| formula | space group | system | functional | remark | result | experiment |
|---|---|---|---|---|---|---|
| Zn2CdS3 | #9 | 8 GPa | r²SCAN | - | static dielectric constant ε_0 7.9 | - |
| Hg2PtCu3 | P-3m1 | - | r²SCAN | without LO-TO splitting | highest phonon wavenumber at q = 0 (without LO–TO splitting) 170 1/cm | - |
| PtCo5 | #65 | - | EAM (force field) | without LO-TO splitting | highest phonon wavenumber at q = 0 (without LO–TO splitting) 295 1/cm | - |
| Ti6MoSn | Pm-3 | - | GGA-PBEsol | - | E_form -0.14 eV per atom | - |
| CdAgKS2 | #13 | - | DSH+SOC | - | theoretical smallest direct gap 4.128 eV | CdAgKS2 (alloy, P-3m1): band gap 1.92 eV (diffuse reflectance) |
| Mo2N (dimolybdenum nitride) | #166 | 8 GPa | PBEsol+DMFT | - | theoretical energy gap 0.00 eV | Mo2N (phase not stated) at ambient pressure: band gap 0 eV (a metal, no gap) |
| ZrVBi | I4/mmm | on the lattice of ZrVSb | r²SCAN | - | average distance from each atom to its closest neighbor 2.816 angstrom; average of the 9 shortest interatomic distances from the Bi site 2.846 angstrom | - |
| RuLiF6 | #149 | under biaxial strain of -1.2% in the (0001) plane | GGA-PBEsol | - | magnetization M 0.38 Bohr magnetons per atom | - |